Q: What does PET-OMat-S (machine-learned potential) give for orthorhombic tridymite (SiO2) [C2221]?
A: The average volume per atom is 15.6 Å^3/atom.
When it is measured, the volume is 15.08 Å³/atom (diffraction).

Task: estimate the r2SCAN+rVV10 result for Sb2AlP3 [Cm] (remark: doubtful: it includes the strain energy of another functional's geometry).
Answer: ΔHf 0.01 eV atom⁻¹

Q: What does PET-OMat-S (machine-learned potential) give for MnCrO₄ [#65] (-2.25% [100] uniaxial strain, lateral dimensions fixed)?
A: The energy difference ΔE with respect to the unstrained lattice is 7.051 meV atom⁻¹ and the uniaxial stress σ (positive in tension) is -10.56 GPa.

Q: What does PBE+U give for CrCuCs₄F₈ [#140]?
A: The largest single-site spin moment (m_max) is 3.670 μB.

Q: What does RPBE give for La2CoTiO6 [P4/mmm] (remark: doubtful: it includes the strain energy of another functional's geometry)?
A: The ΔHf is -2.57 eV atom⁻¹.

Task: estimate the PET-MAD-S 1.6+D3(BJ) (machine-learned potential) result for ordered Mg₀.₅Zn₀.₅O [#115] (+2.4% (100) biaxial strain, out-of-plane dimension fixed).
Answer: lowest q = 0 optical phonon frequency ν_opt (minus sign if imaginary) 187.2 cm⁻¹

Q: What does rev-vdW-DF2 give for 2H-WS2 [P63/mmc]?
A: The average volume per atom is 18.0 Å^3/atom.
Measurements on it find a volume of 17.68 Å³/atom (diffraction).

Q: What does PET-OMAD-S (machine-learned potential) give for Hf3Sb2S3 [P-62m]?
A: The average volume per atom is 22.2 Å^3/atom.

Q: What does DFT (r2SCAN) give for YB₆ [#221] ((111) in-plane biaxial strain of +0.75%)?
A: The density of states within about 0.2 eV of the Fermi energy is 0.118 states/eV per atom, the energy difference ΔE with respect to the unstrained lattice is 0.578 meV atom⁻¹ and the mean biaxial stress (tension positive) is 1.437 GPa.

Task: estimate the DFT (PBEsol) result for Ni [#225] (-1.5% strain applied along the [110] axis).
Answer: density of states within about 0.2 eV of the Fermi energy 1.610 states/eV per atom, avg. Fermi velocity vF 2.939 10⁵ m/s, electron spin polarization in an energy window around EF -79.12 %, largest single-site spin moment (m_max) 0.691 μB, energy difference ΔE with respect to the unstrained lattice 2.425 meV atom⁻¹ and uniaxial stress σ (positive in tension) -4.958 GPa
Experiment gives unstrained Ni (Fm-3m) an ordered moment of 0.62 μB (for Ni, neutron scattering).

Q: What does PET-OMAD-S (machine-learned potential) give for ScYSi₂O₇ [#5] ((001) in-plane biaxial strain of +0.5%)?
A: The energy difference ΔE with respect to the unstrained lattice is 0.368 meV atom⁻¹ and the mean biaxial stress (tension positive) is 0.985 GPa.

Task: estimate the revPBE+D3(BJ) result for a 2D sheet of Sb₂S₃ (+0.8% in-plane biaxial strain).
Answer: energy difference ΔE with respect to the unstrained lattice 0.841 meV atom⁻¹ and mean in-plane 2D stress (positive = tensile) 0.482 N/m

Q: What does PBE0 give for LuBi2FeO6 [R3]?
A: The largest single-site spin moment (m_max) is 4.206 μB.

Q: What does DFT (r2SCAN) give for CuRu₃ [#25] (keeping the Ru₃Pt lattice)?
A: The calculated bandgap is 0.00 eV.

Q: What does DFT (LDA) give for ordered Ge₁.₅Si₁.₅N₄ [#6] ((010) in-plane biaxial strain of +0.8%)?
A: The hole effective mass (harmonic mean over directions) is 1.153 mₑ.

Q: What does SevenNet-0 (machine-learned potential) give for Cd₂Pd₂Y₃Li [#166]?
A: The average volume per atom is 24.1 Å^3/atom.

Task: estimate the PBE+D3(BJ) result for ordered Zr₀.₅Hf₀.₅S₁.₅Se₀.₅ [#156].
Answer: calculated minimum direct band gap 1.038 eV

Task: estimate the PET-OMAD-S+D3(BJ) (machine-learned potential) result for GeSi5N8 [Pm] (-3% biaxial strain in the (001) plane).
Answer: energy difference ΔE with respect to the unstrained lattice 26.21 meV atom⁻¹ and mean biaxial stress (tension positive) -13.52 GPa

Task: estimate the DFT (r2SCAN) result for NaBaZrBiO6 [P4/nmm] (remark: doubtful).
Answer: electron band mass 0.38 mₑ

Task: estimate the SevenNet-0 (machine-learned potential) result for cubic SrF2 [Fm-3m].
Answer: lowest q = 0 optical phonon frequency ν_opt (minus sign if imaginary) 194.6 cm⁻¹

Q: What does PET-OMat-S (machine-learned potential) give for Pd₂YSi₂ [#139]?
A: The average volume per atom is 17.2 Å^3/atom.

Task: estimate the DFT (PBEsol) result for ordered Sr₀.₅Ca₀.₅GaHF₄ [#139] ((100) in-plane biaxial strain of +2%).
Answer: hole effective mass (harmonic mean over directions) 7.468 mₑ and mean biaxial stress (tension positive) 2.670 GPa

Task: estimate the TPSS result for MgCdZn2O4 [P-42m] (remark: doubtful: it includes the strain energy of another functional's geometry).
Answer: ΔHf -1.61 eV atom⁻¹

Task: estimate the DFT (PBEsol) result for PbHgTe2 [R-3m].
Answer: ΔHf -0.18 eV atom⁻¹